First-principles data

We ran WC on K4H2ClBr (P2/m, monoclinic) and found that its conduction-band effective mass is 0.48 mₑ.
When γ-H4NBr (P4/nmm, tetragonal) (uniaxial [100] strain of +1.5%, laterally clamped) is calculated with HSE06+D3, the computed smallest valence-to-conduction band gap at the same k-point is 5.594 eV, the E(ε) − E(0) is 0.062 meV/atom and the axial stress under uniaxial loading (tensile positive) is 0.411 GPa.
When Nb3MoRu2 (Cmmm) (+1.5% biaxial strain in the (001) plane) is calculated with AM05, the mean density of states in a window of roughly ±0.2 eV centred on E_F is 0.788 states/eV per atom.
We ran hybrid DFT (HSE06) on MgAgZn (Imma, orthorhombic) (remark: without LO-TO splitting) and found that its top zone-centre optical mode is 263 1/cm.
We ran DFT (r2SCAN) on Nb5Ni (Cmmm, orthorhombic) (under 20 GPa) and found that its mean atomic volume is 15.3 A^3/atom. As measured, Nb5Ni (Fd-3m) at ambient pressure has a volume of 16.44 Å³/atom (diffraction).
We ran rev-vdW-DF2 on In2Ga2AsSb3 (Pmm2, orthorhombic) (-2% (100) biaxial strain) and found that its E(ε) − E(0) is 6.081 meV/atom and its direction-averaged in-plane stress σ_ip (positive for tension) is -1.667 GPa.
When NbVMo2 (Fm-3m, cubic) is calculated with DFT (PBEsol), the mean density of states in a window of roughly ±0.2 eV centred on E_F is 0.664 states/eV per atom, the average electron speed at the Fermi level is 6.853 10⁵ m/s, the G_VRH is 82.92 GPa, the VRH-averaged elastic modulus E is 222.7 GPa, the elastic stiffness constant C11 is 400.1 GPa and the elastic stiffness constant C12 is 153.7 GPa.
When W2RhAg (I4/mmm, tetragonal) is calculated with vdW-DF-cx, the formation energy per atom is 0.37 eV/atom.
When Mo3Nb3Pt2 (R32, rhombohedral) is calculated with DFT (r2SCAN), the theoretical density is 12.11 g cm⁻³, the avg. NN distance r_NN is 2.608 Å, the a-axis length is 7.169 Å, the length of lattice vector c is 8.841 Å and the mean Mo-site bond distance (CN = 14) is 2.950 Å.
We ran DFT (r2SCAN) on V4MoC4 (I4/m) and found that its mean atomic volume is 10.0 A^3/atom.
When L12 Ni3Ge (Pm-3m, cubic) is calculated with HSE12s, the computed band gap is 0.00 eV.
When Ta2PdSb3 (P-4m2) is calculated with SCAN, the formation energy per atom is -0.11 eV/atom.
When Sr2NiO3 (Immm, orthorhombic) is calculated with hybrid DFT (HSE06), the computed band gap is 2.73 eV.
We ran AM05 on Cu2Al (Cmcm, orthorhombic) and found that its mean density of states in a window of roughly ±0.2 eV centred on E_F is 0.290 states/eV per atom.
We ran DFT (r2SCAN) on cesium niobate (R3m, rhombohedral) and found that its formation energy per atom is -2.56 eV/atom.
We ran DFT-LDA on Na3NbSe4 (I-43m, cubic) and found that its orientationally averaged effective hole mass (harmonic average) is 0.553 mₑ.
When CsLiO (P4/nmm, tetragonal) is calculated with DFT (PBEsol), the elastic stiffness constant C33 is 9.42 GPa, the elastic stiffness constant C44 is 4.21 GPa and the Poisson's ratio (Hill) is 0.192.
When FeNiF6 (R-3) is calculated with PET-OMat-S (machine-learned potential), the bulk modulus is 43 GPa.
When Pt2SSe (P-4m2, tetragonal) (-2% [110] uniaxial strain) is calculated with r2SCANh, the computed band gap is 1.21 eV.
When Ta3Mo2Rh (P4/mmm) is calculated with DFT (r2SCAN), the a-axis length is 3.216 Å, the length of lattice vector c is 9.529 Å, the theoretical density is 14.11 g cm⁻³, the avg. NN distance r_NN is 2.754 Å and the Ta–neighbour distance averaged over the 14 closest atoms is 2.958 Å.
When Cd4Al2AsPN8 (Pm) is calculated with DFT (PBEsol), the mean atomic volume is 12.4 A^3/atom.
When LaNi4Ge (Cmmm, orthorhombic) is calculated with hybrid DFT (HSE06), the bulk modulus is 136 GPa.
When BaAgAuF6 (C2, monoclinic) is calculated with vdW-DF3-opt1, the formation energy per atom is -2.05 eV/atom.
We ran DFT (PBEsol) on NaSbSe2 (R-3m) and found that its theoretical density is 4.960 g cm⁻³, its avg. NN distance r_NN is 2.906 Å, its a-axis length is 4.088 Å, its length of lattice vector c is 21.00 Å and its mean Sb-site bond distance (CN = 6) is 2.871 Å. In the lab, NaSbSe2 (β, NaCl type, high-temperature modification, Fm-3m) shows a density of 4.68 g/cm³ (directly measured, not X-ray density).
We ran hybrid DFT (HSE06) on Rb2NaScCl6 (Fm-3m, cubic) and found that its absorption edge at α = 10 μm⁻¹ is 5.887 eV, its reflectance (589 nm) is 6.395 %, its n at 589 nm is 1.677, its imaginary part of the refractive index at 589 nm is 0.000, its n at 193 nm is 1.781 and its imaginary part of the refractive index at 193 nm is 0.723.
We ran PET-OMat-S (machine-learned potential) on Mo2RuNi (Pmm2, orthorhombic) and found that its formation energy per atom is 0.02 eV/atom.
We ran hybrid DFT (HSE06) on CrAu4 (C2/m, monoclinic) and found that its total magnetic moment per atom is 0.00 μB per atom.
We ran optB88-vdW on Ru4PtAl5 (P4/mmm, tetragonal) and found that its mean density of states in a window of roughly ±0.2 eV centred on E_F is 0.632 states/eV per atom.
We ran HSE12s on rhombohedral antimony (R-3m, rhombohedral) (-1.5% (10-10) biaxial strain) (remark: without LO-TO splitting) and found that its top zone-centre optical mode is 167 1/cm. Measurements on unstrained Sb (R-3m) find a highest zone-centre phonon of 155.8 cm⁻¹ (single crystal, 7 K, femtosecond pump-probe reflectivity).
When Cs2ThBr5I (I4mm, tetragonal) (uniaxial [100] strain of +1.6%, laterally clamped) is calculated with PET-MAD-S 1.6 (machine-learned potential), the lowest q = 0 optical phonon frequency ν_opt (minus sign if imaginary) is -25.38 1/cm.
When B5Bi2As2Sb (R3m, rhombohedral) is calculated with DFT-LDA, the mean atomic volume is 16.6 A^3/atom.
We ran hybrid DFT (HSE06) on VPt3 (Pm-3m, cubic) (-2% [111] uniaxial strain) and found that its mean density of states in a window of roughly ±0.2 eV centred on E_F is 0.463 states/eV per atom, its spin polarization near the Fermi level is 48.54 %, its max. atomic spin moment m_s is 1.919 μ_B, its E(ε) − E(0) is 6.213 meV/atom and its axial stress under uniaxial loading (tensile positive) is -7.272 GPa. In experiments on unstrained VPt3 (phase not stated), the ordered moment is 1 μB (for V, 1.7 K, atomically ordered).